First-principles data

According to PBEsol, YInAl2N4 [R3m] has a theoretical Eg (direct) of 1.822 eV. At the SevenNet-0 (machine-learned potential) level, scandium gallium aluminum oxide (ScGaAl2O6) [R3] shows a C44 of 71.46 GPa, a Poisson's ratio νH in the Hill approximation of 0.273, a polycrystalline longitudinal elastic wave velocity vl of 8.094 km/s, a vt (polycrystal) of 4.523 km/s and a Debye temperature from elastic constants of 694.3 K. According to PBE, TaWCO(11-20) [P3m1] (d_slab = 7.6 Å) has an E_surf of 1.1 J/m². According to r²SCAN, rock-salt niobium carbide(001) (d_slab = 9.0 Å) (remark: doubtful: it includes the strain energy of another functional's geometry) has an E_surf of 1.5 J/m². Experiment gives NbC (Fm-3m) a mean surface energy of 2.35 J/m². According to MACE-MPA-0 (machine-learned potential), orthorhombic perovskite strontium zirconate [Pnma] has a mean atomic volume of 14 Å³ per atom. Experimentally, it has a volume of 13.79 Å³/atom (diffraction). At the LDA level, the Te_I defect (next to 3 Pb) in lead tin iodide (PbSnI4) [R-3m] (doped with 6.25% tellurium) (remark: doubtful) shows a total magnetic moment per cell of 0.000 Bohr magnetons and a maximum site-projected spin moment of 0.000 Bohr magnetons. At the AM05 level, Ba7Ga4As9 [Pmmn] shows a density of states N(E) averaged over approximately EF ± 0.4 eV of 0.079 states/eV per atom. According to PBEsol, CoCuAl intermetallic [F-43m] has an a-axis lattice constant of 5.474 Å, a D_calc of 6.051 g cm⁻³, an average distance from each atom to its closest neighbor of 2.370 Å and a minimum atomic pair distance r_min of 2.370 Å.